MoNi (P21/m, monoclinic) was studied in PBEsol+DMFT, where its calculated band gap equals 0.0 eV.

Within optB88-vdW, AuCa3N (Pm-3m, cubic) is found to have a volume of 22 Å³/atom. Experiment gives it a volume of 22.42 Å³/atom (diffraction).

Ge4OS7 (P1, triclinic) was studied in r²SCAN+rVV10, where its calculated band gap equals 2.1 eV.

Al2Ir5La (I4/mmm, tetragonal) was studied in r²SCAN, where its volume equals 16 Å³/atom.

Within optB88-vdW, Ra2LaBiO6 (R-3) is found to have a formation energy of -2.6 eV/atom.

Within PBEsol, BaMgSnSe4 (P4/nbm) (on the lattice of BaMgTiSe4) (remark: without LO-TO splitting) is found to have a highest zone-center phonon of 333 cm-1.

Within HSE06, Ba2CdO6W (I4/m, tetragonal) (under 6 GPa) is found to have a lattice constant a of 5.801 Å, a lattice constant c of 8.296 Å, a density of 7.934 g/cm³, a mean distance to the nearest neighbour of 2.104 Å, a shortest distance from Cd to its first shell of neighbours of 2.233 Å and a longest distance from Cd to its first shell of neighbours of 2.244 Å.

NbSbZr (I4/mmm, tetragonal) ((100)-plane biaxial strain: +1%) was studied in HSE06, where its calculated band gap equals 0.0 eV.

Within revPBE0, Bi2O6TiZn (R3, rhombohedral) is found to have a calculated smallest direct gap of 4.918 eV.

double perovskite Ba2O6SbSc ((001)-plane biaxial strain: +0.75%) was studied in r²SCAN (remark: without LO-TO splitting), where its highest zone-center phonon equals 738 cm-1.

SiO2 (Ibam) (at 6 GPa) was studied in HSE06+D3, where its lowest optical phonon at the zone centre (negative if imaginary) equals 243.1 cm⁻¹.

FeNiAl2 (P4/mmm) was studied in r²SCAN, where its lowest optical phonon at the zone centre (negative if imaginary) equals 203.4 cm⁻¹.

BaIrO6Si (P312, trigonal) was studied in PBEsol (remark: doubtful), where its volume equals 14 Å³/atom.

Within r²SCAN, GaNb2 (I4/mmm, tetragonal) is found to have a formation energy of -0.2 eV/atom.

Within BEEF-vdW, Au2In2SnSb (R3m) is found to have a density of states within about 0.2 eV of the Fermi level of 0.353 states/eV per atom.

Be2Mg2SeTe3 (R3m, rhombohedral) was studied in optB86b-vdW, where its volume equals 26 Å³/atom.

Within PBEsol, Zr4Ti4SiGe3 (I4mm) is found to have a lowest optical phonon at the zone centre (negative if imaginary) of 119.9 cm⁻¹.

CaMgS2 (P4/mmm) was studied in HSE06+BSE, where its refractive index at 589 nm with excitons equals 2.548.

Within r²SCAN+rVV10+SOC, Hf2B (R-3m) is found to have a formation energy of -0.5 eV/atom.

O4PbZr (Cmmm, orthorhombic) (cell parameters taken from ZrSnO4) was studied in HSE06, where its calculated smallest direct gap equals 3.087 eV.

Within HSE06, AlGaGe2Ta8 (P422, tetragonal) ((001)-plane biaxial strain: +2.4%) is found to have a calculated band gap of 0.0 eV.

F6HgMo (R-3m, rhombohedral) was studied in HISS, where its calculated smallest direct gap equals 1.478 eV.

Within rev-vdW-DF2, WC-type TeZr ((10-10)-plane biaxial strain: +2.4%) is found to have a density of states within about 0.2 eV of the Fermi level of 0.137 states/eV per atom, an energy relative to the unstrained cell of 14.70 meV/atom and a mean in-plane stress, positive in tension of 4.107 GPa.

Within r²SCAN, GaMgPd2Sr (I-4m2, tetragonal) is found to have a density of states within about 0.2 eV of the Fermi level of 0.441 states/eV per atom, a Drude plasma energy (mean over directions) of 5.282 eV, a Drude plasma energy (in the basal plane) of 5.626 eV, a Drude plasma energy (along c) of 4.516 eV, a resistivity times mean free path, ρλ (mean over directions) of 13.60 10⁻¹⁶ Ω m² and a resistivity times mean free path, ρλ (in the basal plane) of 11.98 10⁻¹⁶ Ω m².

AsMo (P63/mmc, hexagonal) was studied in r²SCAN-L, where its volume equals 16 Å³/atom.

Al2InN3 (P3m1, trigonal) was studied in WC, where its volume equals 12 Å³/atom.

Cd2Co2Ge (P-3m1, trigonal) was studied in HSE06, where its calculated band gap equals 0.0 eV.

GePdSi (I4mm, tetragonal) was studied in LAK, where its volume equals 16 Å³/atom.

Ag2LuSe6Sr2Y (Cm, monoclinic) was studied in r²SCAN+SOC (remark: doubtful: it includes the strain energy of another functional's geometry), where its energy of mixing from SrYAgSe3 and SrLuAgSe3 in the C2/m structure equals 0.065 meV/atom.

CdLa2Si (Pmmm, orthorhombic) was studied in PBEsol, where its longitudinal speed of sound in a polycrystal equals 3.674 km/s, its transverse speed of sound in a polycrystal equals 1.923 km/s and its elastic Debye temperature equals 215.9 K.

Within PBEsol, Al4Ga3InN8 (R3m, rhombohedral) is found to have a formation energy of -0.9 eV/atom.

AsClTe (P63mc, hexagonal) (ε_[1-100] = -1.2%, uniaxial) was studied in PET-MAD-S 1.6+D3(BJ) (machine-learned potential) (remark: without LO-TO splitting), where its highest zone-center phonon equals 273 cm-1.